Simulation summary

When Al1 Cd1 Ga1 Se4 (I-4) is calculated with HSE06@PBE, the calculated band gap Eg is 2.5 eV.

When monoclinic NaOH is calculated with SCAN, the calculated band gap Eg is 3.6 eV.

When Hf1 O8 Sn3 (Cmmm) is calculated with HSE06@PBE, the calculated band gap Eg is 3.3 eV.

We ran HSE06 on the (010) surface of MgZnO2 (C2/m) (7.5 Å film) and found that its calculated band gap Eg is 2.4 eV. In experiments on MgZnO2 (alloy, P63mc), the band gap is 4.5 eV (film).

When the Mg2 S1 Se1 (11-20) surface (R3m) (18.2 Å film) is calculated with LDA, the calculated band gap Eg is 2.8 eV.

When a two-dimensional crystal of Hf1 S4 Ti1 (P2/m) (2 layers) is calculated with r2SCAN, the calculated band gap Eg is 0.7 eV.

When the (10-10) surface of Zr2NbC2N (P-3m1) (11.2 Å film) is calculated with AM05, the calculated band gap Eg is 0.0 eV.

When the C2 Na2 Pt1 (11-20) surface (P-3m1) (9.1 Å film) is calculated with PBE, the calculated band gap Eg is 0.2 eV.

When O3 Sn1 Zn1 (C2/m) is calculated with PBE, the calculated band gap Eg is 1.6 eV. As measured, O3 Sn1 Zn1 (phase not stated) has a band gap of 3.5 eV (1e+20 carriers per cm³).

We ran LDA (VWN) on a sheet of HfSnS4 (C2/m) (2 layers) (remark: doubtful: the gap is so narrow that the bands may be crossed or inverted) and found that its calculated band gap Eg is 0.1 eV.

We ran HSE06+D3(BJ)-ATM on the Mg3 O4 Zn1 (11-20) surface (R-3m) (4.5 Å film) and found that its calculated band gap Eg is 2.0 eV.

We ran HSE06@PBE on the Mg1 Se2 Sr1 (110) surface (P4/mmm) (11.8 Å film) and found that its calculated band gap Eg is 2.0 eV.

We ran revPBE+D3(BJ) on Na2Te (Fm-3m) and found that its calculated band gap Eg is 2.2 eV.

We ran r2SCAN on CoNiAl2 (P4/mmm) and found that its calculated band gap Eg is 0.0 eV.

We ran r2SCANh on GaBiO3 (R3c) and found that its calculated band gap Eg is 4.3 eV.

When Al1 B3 P4 (P-43m) is calculated with HSE06 (remark: doubtful: the pseudopotential, basis or grid may have caused an error), the calculated band gap Eg is 1.9 eV.

When the NaCl-type SnSe (110) surface (6.3 Å film) is calculated with HSE06, the calculated band gap Eg is 0.0 eV. In experiments on bulk SnSe (phase not stated), the band gap is 0.9 eV (indirect, bulk).

When a (010) slab of scotlandite (PbSO3) (5.4 Å film) is calculated with HSE06@PBE, the calculated band gap Eg is 4.4 eV.

When the Co4 Ge3 Si1 (010) surface (Cm) (7.3 Å film) is calculated with r2SCAN, the calculated band gap Eg is 0.0 eV.

When a sheet of PTeAsSe2 (Cm) (1 layer) is calculated with HSE06@PBE (remark: doubtful: the k-points may have missed a band edge, or a crossing of bands), the calculated band gap Eg is 0.6 eV.

We ran HSE06 on Bi3 Fe3 S8 (R-3m) and found that its calculated band gap Eg is 0.0 eV.

We ran rev-vdW-DF2 on the (110) surface of chalcopyrite ZnSnP2 (I-42d) (8.0 Å film) and found that its calculated band gap Eg is 0.6 eV. Measurements on bulk ZnSnP2 (chalcopyrite, I-42d) find a band gap of 1.66 eV (at Γ).

When the Al1 In1 N2 (010) surface (Pmc21) (17.3 Å film) is calculated with PBEsol, the calculated band gap Eg is 1.0 eV. Measurements on Al0.5In0.5N (alloy, wurtzite, P63mc) find an optical gap of 2.56 eV (film, sputtered on sapphire, degenerate n-type 10^20-10^21 cm-3, Burstein-Moss shifted).

When zinc-blende SiGe is calculated with PBEsol, the calculated band gap Eg is 0.4 eV. In experiments on Si0.5Ge0.5 (alloy, amorphous), the optical gap is 1.43 eV (film, hydrogenated a-Si,Ge:H, about 50 at.% Ge, magnetron sputtered, Tauc plot).

When B2 C1 Se1 (R3m) is calculated with LDA, the calculated band gap Eg is 0.5 eV.

We ran r2SCAN on the (010) surface of HfZrO4 (Pc) (10.5 Å film) and found that its calculated band gap Eg is 4.5 eV.

When Ag1 Cr2 K1 O8 Rb2 (P-3m1) is calculated with PBE+U, the calculated band gap Eg is 2.7 eV.

When the Ge1 Se2 (010) surface (Fdd2) (15.7 Å film) is calculated with TPSS, the calculated band gap Eg is 1.5 eV. Measurements on bulk Ge1 Se2 (amorphous) find an optical gap of 2.24 eV (298 K, approximate).

When PdNiAl3 (P3m1) is calculated with LDA, the calculated band gap Eg is 0.0 eV.

We ran GLLB-SC on a two-dimensional crystal of Mo1 S2 Te2 W1 (Cm) (3 layers) and found that its calculated band gap Eg is 1.6 eV.

We ran r2SCAN on a two-dimensional crystal of Br8 Cd2 Co1 Fe1 (remark: doubtful: the cell isn't fully relaxed) and found that its calculated band gap Eg is 0.0 eV.

When zinc-blende BSb is calculated with RPBE, the calculated band gap Eg is 0.9 eV.